Simulation summary

When the (11-20) face of SrAg₂SeTe [No. 156] (9.0 Å film) is calculated with GGA-PBEsol, the E_vac − E_CBM is 3.40 eV. We ran GGA-PBEsol on V_Hf⁰ (site 2 of 2) in Hf₄SnAsN₂ [No. 187] (32-atom cell, from the pure elements) (remark: doubtful) and found that its defect formation energy is 2.11 eV. When the (100) face of CoCu₄Al₅ [No. 12] (15.0 Å film) is calculated with r2SCAN+rVV10, the density of states N(E) averaged over approximately E_F ± 0.2 eV is 0.391 states/eV per atom. When the (100) face of RuIr₂Cu₂Al₄ [No. 119] (6.1 Å film) is calculated with GGA-PBEsol, the density of states N(E) averaged over approximately E_F ± 0.2 eV is 0.597 states/eV per atom. When the (001) face of Au₂CuSn₄ [No. 12] (17.6 Å film) is calculated with HSE12, the electron work function is 4.39 eV. We ran r²SCAN on LaPtPdIn [No. 187] and found that its average volume per atom is 22.1 Å³/atom. When Ca₄Bi₆O₁₃ [No. 6] is calculated with GW (G₀W₀@r2SCAN), the calculated largest spacing between adjacent energy levels near the Fermi level is 3.033 eV and the calculated occupied-unoccupied gap is 3.033 eV. Experiment gives Ca4Bi6O13 (Amm2) a band gap of 2.82 eV (powder, diffuse reflectance). When V₂Al₃ [No. 12] is calculated with GGA-PBEsol, the Voigt–Reuss–Hill shear modulus is 89.76 GPa, the polycrystalline Young's modulus (Hill) is 220.8 GPa and the isotropic Poisson ratio (VRH) is 0.230. When K_Y in monoclinic yttrium niobate (1 in 4) is calculated with HSE, the calculated largest spacing between adjacent energy levels near the Fermi level is 2.705 eV, the calculated occupied-unoccupied gap is 0.214 eV, the net magnetic moment of the simulation cell (spin only) is 2 Bohr magnetons and the maximum local spin moment is 0.468 Bohr magnetons. Measurements on undoped YNbO4 (monoclinic fergusonite, C2/c) find a band gap of 4.56 eV (powder, 300 K, diffuse reflectance). We ran GGA-PBEsol on TiNbPdZn [No. 99] and found that its density of states N(E) averaged over approximately E_F ± 0.4 eV is 0.797 states/eV per atom. When CaPdIn₆ [No. 123] is calculated with GGA-PBEsol, the density of states N(E) averaged over approximately E_F ± 0.4 eV is 0.337 states/eV per atom. We ran BEEF-vdW on Zn substituting for Si in Ca4Al3Si [Pmm2] (1 in 4) and found that its density of states N(E) averaged over approximately E_F ± 0.4 eV is 0.601 states/eV per atom.